DFT results

Crystal & Space group & Case & expt. & Method & Remark & top zone-centre optical mode [1/cm] \\
\hline
orthorhombic ordered SrRu2SiAs0.5P0.5 & Amm2 & uniaxially strained by -3% along [010], zero transverse strain & - & MACE-MPA-0 (machine-learned potential) & without LO-TO splitting & 363 \\
monoclinic ordered Ge0.2Si0.8 & C2/m & - & - & r2SCAN & without LO-TO splitting & 505 \\
L21 InCu2Zr & - & under 6 GPa pressure & - & PET-OMAD-S (machine-learned potential) & without LO-TO splitting & 210 \\
orthorhombic sodium silver telluride NaAgTe & Cmme & - & - & PBEsol & without LO-TO splitting & 206 \\
monoclinic Sr2OBrI & C2/m & - & - & SevenNet-l3i5 (machine-learned potential) & without LO-TO splitting & 445 \\
cubic intermetallic LiTiPtGa & F-43m & - & - & MACE-MPA-0 (machine-learned potential) & without LO-TO splitting & 402 \\
rhombohedral zinc selenide ZnSe & R3m & -1% biaxial strain parallel to (0001) & unstrained ZnSe (zinc blende, F-43m): highest zone-centre phonon 205 cm⁻¹ (powder, 300 K, Raman scattering) & r2SCAN & without LO-TO splitting & 240 \\
orthorhombic In4NAs3 & Amm2 & -0.75% biaxial strain parallel to (001) & - & MACE-MPA-0 (machine-learned potential) & without LO-TO splitting & 412 \\
Ag2CdGeSe2Te2 & C2 & - & - & LDA & without LO-TO splitting & 252 \\
triclinic MoN2F4 & P-1 & under 2 GPa pressure & - & rVV10 & without LO-TO splitting & 2322 \\
PdSnBi2 & Cmmm & on the lattice of PdSnSb2 & - & HSE06 & without LO-TO splitting & 192 \\
rhombohedral magnesium scandium hafnium oxide MgSc2HfO6 & R3 & - & - & PBEsol & without LO-TO splitting & 663 \\
hexagonal intermetallic Au3Zn & P-6m2 & - & - & PBEsol & without LO-TO splitting & 211 \\
tetragonal ordered PtIn0.5Ga0.5 & P4/mmm & - & - & optPBE-vdW & without LO-TO splitting & 168 \\
tetragonal strontium aluminum nitride SrAlN & P4/nmm & - & - & HSE12s & without LO-TO splitting & 841 \\
tetragonal intermetallic PdGaIn4 & P4/mmm & - & - & PET-OMat-S (machine-learned potential) & without LO-TO splitting & 150 \\
tetragonal intermetallic Sc3PdGa2 & P4/mmm & - & - & PET-OMat-S (machine-learned potential) & without LO-TO splitting & 241 \\
CdHg2Zn2Se5 & R3m & +2.4% biaxial strain in the (0001) plane & - & PET-OMAD-S (machine-learned potential) & without LO-TO splitting & 218 \\
K2NaBi & P63/mmc & -1% biaxial strain in the (0001) plane & - & r2SCAN & without LO-TO splitting & 154 \\
Na2ZnPbSeS3 & Cm & - & - & PET-OMAD-S (machine-learned potential) & without LO-TO splitting & 287 \\
hexagonal intermetallic AuCu5 & P-62m & keeping the AuZn5 lattice & - & r2SCAN & without LO-TO splitting & 156 \\
Sn2O3 & C2/m & -2% biaxial strain in the (001) plane & - & r2SCAN+D3(BJ) & without LO-TO splitting & 693 \\
Ni3Si & Pm-3m & - & - & LDA & without LO-TO splitting & 345 \\
trigonal SnHf2S3Se3 & P3m1 & - & - & rVV10 & without LO-TO splitting & 325 \\
trigonal zinc sulfide ZnS & P3m1 & (10-10)-plane biaxial strain: +2%, cell clamped out of plane & unstrained ZnS (F-43m): highest zone-centre phonon 278 cm⁻¹ (at 16 K, by Raman scattering) & PET-MAD-S 1.6 (machine-learned potential) & without LO-TO splitting & 327 \\
orthorhombic strontium lead tin oxide SrPbSn2O6 & Imm2 & - & - & PBEsol & without LO-TO splitting & 716 \\
TiMoS3Te & P3m1 & at 4 GPa & - & r2SCAN+D3(BJ) & without LO-TO splitting & 467 \\
orthorhombic CN & Pnnm & uniaxially strained by +1% along [010], zero transverse strain & unstrained CN (Pbca): highest zone-centre phonon 2340 cm⁻¹ (20 K, Raman spectroscopy) & PBEsol & without LO-TO splitting & 1324 \\
rhombohedral yttrium cadmium indium oxide YCdInO4 & R3m & - & - & PBEsol & without LO-TO splitting & 609 \\
tetragonal yttrium osmium silver carbide Y2OsAgC & P4/mmm & - & - & MACE-MPA-0 (machine-learned potential) & without LO-TO splitting & 707 \\
B20 CrGe & P213 & - & - & HSE06 & doubtful; without LO-TO splitting & 231 \\
tetragonal intermetallic Pt4Cu & I4/m & - & - & PBEsol & without LO-TO splitting & 188 \\